Crystal; Space group; System; lab value; Functional; Remark; Result
Hf₃VC₄; Pm-3m; -; -; LDA; -; formation energy -0.76 eV/atom
GeBiSe₃; R-3; -; -; HSE06+D3(BJ); -; formation energy -0.36 eV/atom
Ga3AlN2As2; Cm; on the lattice of Ga3AlN2P2; -; GGA-PBEsol; -; density of states within about 0.2 eV of the Fermi level 0.065 states/eV per atom
Sr₂LaCu; P4mm; -; -; LDA; -; volume 33.1 Å³/atom
MgLa2SiO6; R-3; -; -; LDA+U; -; elastic Debye temperature 414.6 K
BaS3; Aea2; -; BaS3 (P21212): volume 24.16 Å³/atom (diffraction); vdW-DF3-opt2; -; volume 27.7 Å³/atom
Ag2In2S3Se; C2; -; -; r²SCAN+SOC; -; mean electron effective mass 0.11 m_e
BaSrLu2Se6; Cm; -; -; GGA-PBEsol; -; bulk modulus 31 GPa
V2Nb3N5; P-6m2; -; -; PET-OMat-S (machine-learned potential); -; bulk modulus 323 GPa
Zr₂Si; I4/mcm; -; -; GGA-PBEsol; without LO-TO splitting; highest zone-center phonon frequency 341 cm-1
Ta₅W; P2/m; -; -; HSEsol+SOC; -; density of states within about 0.4 eV of the Fermi level 0.925 states/eV per atom
Sr₂Zn₄AlInSi₂; C2; -; -; r²SCAN; -; formation energy -0.35 eV/atom